Task: estimate the HSE06 hybrid DFT result for rhombohedral iron scandium oxide FeScO3 (R32) (remark: not the ground state).
Answer: highest spin magnetic moment among all atomic sites 4.037 μB
Experiment gives FeScO3 (R3c) an ordered moment of 3.71 μB (for Fe, 5 K, neutron powder diffraction).

Task: estimate the PBE+U result for cubic gadolinium iridium nickel silicide Gd4IrNi6Si6 (Im-3m).
Answer: highest spin magnetic moment among all atomic sites 6.910 μB

Task: estimate the WC result for Bi2AlFeO6 (R3) (-1.5% uniaxial strain along [0001]) (remark: not the ground state).
Answer: highest spin magnetic moment among all atomic sites 3.710 μB, E(ε) − E(0) 1.155 meV atom⁻¹ and uniaxial stress σ (positive in tension) -2.182 GPa

Q: What does optB88-vdW give for orthorhombic nickel(II) tungstate (Cmmm) (spins alternating (110) planes)?
A: The highest spin magnetic moment among all atomic sites is 1.284 μB and the energy with respect to the ferromagnetically initialized state is -42.38 meV per Ni atom.
When NiWO4 (P2/c) is measured, the ordered moment is 2.25 μB (single crystal, for Ni, single-crystal neutron diffraction).

Q: What does HSE06 hybrid DFT give for rhombohedral dichromium triselenide (R-3) (on the lattice of Cr2S3)?
A: The highest spin magnetic moment among all atomic sites is 2.583 μB.

Task: estimate the r2SCAN+rVV10 result for ilmenite-type manganese metagermanate.
Answer: highest spin magnetic moment among all atomic sites 4.511 μB
When it is measured, the ordered moment is 4.6 μB (for Mn, 4.2 K, time-of-flight neutron powder diffraction).

Task: estimate the HSE06 hybrid DFT result for a free-standing 2D crystal of FeGaO2Br2.
Answer: highest spin magnetic moment among all atomic sites 4.091 μB

Q: What does mBJ give for monoclinic magnesium cadmium copper oxide Mg4CdCuO6 (P2/m)?
A: The highest spin magnetic moment among all atomic sites is 0.754 μB.

Q: What does r2SCAN meta-GGA give for NaNiAsO4 (R-3)?
A: The highest spin magnetic moment among all atomic sites is 1.690 μB.

Task: estimate the DFT (PBE) result for a free-standing 2D crystal of vanadium(IV) selenide (-1% biaxial strain in its plane).
Answer: highest spin magnetic moment among all atomic sites 0.984 μB, E(ε) − E(0) 2.397 meV atom⁻¹ and avg. in-plane σ2D (tension > 0) -1.154 N/m

Q: What does DFT (PBE) give for orthorhombic intermetallic Cd2MnSn2 (Imma)?
A: The highest spin magnetic moment among all atomic sites is 3.390 μB.

Q: What does DFT (PBEsol) give for monoclinic hafnium titanium vanadium oxide Hf2TiVO8 (Cm) (+1% biaxial strain in the (100) plane)?
A: The highest spin magnetic moment among all atomic sites is 0.718 μB, the E(ε) − E(0) is 2.061 meV atom⁻¹ and the average in-plane stress (σxx + σyy)/2 (tensile > 0) is 2.537 GPa.

Task: estimate the r2SCAN meta-GGA result for monoclinic copper(I) chromite (C2/m).
Answer: highest spin magnetic moment among all atomic sites 2.805 μB
Experimentally, CuCrO2 (R-3m) has an ordered moment of 2.8 μB (for Cr, give or take 0.2, the largest moment of an elliptical helix, at 5 K, by neutron diffraction, on a single crystal).

Task: estimate the DFT (PBE) result for orthorhombic iron iridium boride Fe5Ir7B3 (Pmma).
Answer: highest spin magnetic moment among all atomic sites 2.970 μB

Q: What does r2SCAN meta-GGA give for rhombohedral sodium chromium telluride NaCrTe2 (R-3m)?
A: The highest spin magnetic moment among all atomic sites is 3.339 μB.

Q: What does DFT (PBEsol) give for MgMnO2 (R-3m) (remark: not the ground state)?
A: The highest spin magnetic moment among all atomic sites is 4.422 μB.

Task: estimate the PBE+U result for hexagonal Sr3B2Cr3O12 (P-62m).
Answer: highest spin magnetic moment among all atomic sites 2.360 μB

Task: estimate the SCAN result for tetragonal cerium gold antimonide CeAuSb2 (P4/nmm).
Answer: highest spin magnetic moment among all atomic sites 0.525 μB
As measured, it has an ordered moment of 1.8 μB (for Ce, give or take 0.2, the amplitude of a sinusoidal spin-density wave, at 2 K, by neutron diffraction, on a single crystal).

Task: estimate the DFT (PBE) result for Mn3Zn2C (P4132).
Answer: highest spin magnetic moment among all atomic sites 1.910 μB

Q: What does PBE+U give for monoclinic indium manganese oxide InMn7O12 (C2/m)?
A: The highest spin magnetic moment among all atomic sites is 4.070 μB.

Q: What does DFT (PBE) give for hexagonal hafnium tungsten chromium arsenide Hf9W3CrAs (P63/mmc)?
A: The highest spin magnetic moment among all atomic sites is 0.000 μB.

Task: estimate the PW91+U result for HgMnSeTe (P3m1).
Answer: highest spin magnetic moment among all atomic sites 4.587 μB

Task: estimate the PBE+U result for monoclinic potassium iron tin fluoride K2Fe3SnF12 (C2/m).
Answer: highest spin magnetic moment among all atomic sites 3.780 μB

Task: estimate the DFT-LDA result for hexagonal Sc2Ni2N3Cl3 (P-6m2).
Answer: highest spin magnetic moment among all atomic sites 1.161 μB